DFT results

At the LDA level, caesium iodate (CsIO3) [R3m] shows a volume of 18.0 Å³ per atom. Measurements on CsIO3 (R3m) find a volume of 20.37 Å³/atom (296 K, diffraction). At the r2SCAN+SOC level, epsilon-Fe2N-type vanadium hemicarbide shows a volume of 10.8 Å³ per atom. In the lab, V2C (Pbcn) shows a volume of 10.99 Å³/atom (diffraction). At the r2SCAN+SOC level, the Mo-Rh-Pt compound Mo3Rh2Pt [P4/mmm] shows a volume of 14.7 Å³ per atom. According to LDA, the barium strontium oxide Ba2SrO3 [Immm] has a volume of 19.0 Å³ per atom. At the HISS level, bismuth orthotantalate (BiTaO4) [I41/a] shows a volume of 13.2 Å³ per atom. As measured, BiTaO4 (Pnna) has a volume of 13.72 Å³/atom (diffraction). At the MACE-MPA-0 (machine-learned potential) level, the strontium scandium niobium oxide Sr2ScNbO6 [C2/m] shows a volume of 13.6 Å³ per atom. According to GGA-PBEsol, CuGaSSe [I212121] has a volume of 19.8 Å³ per atom. According to BEEF-vdW, the Ba-Zn compound Ba2Zn3 [R-3m] has a volume of 35.0 Å³ per atom.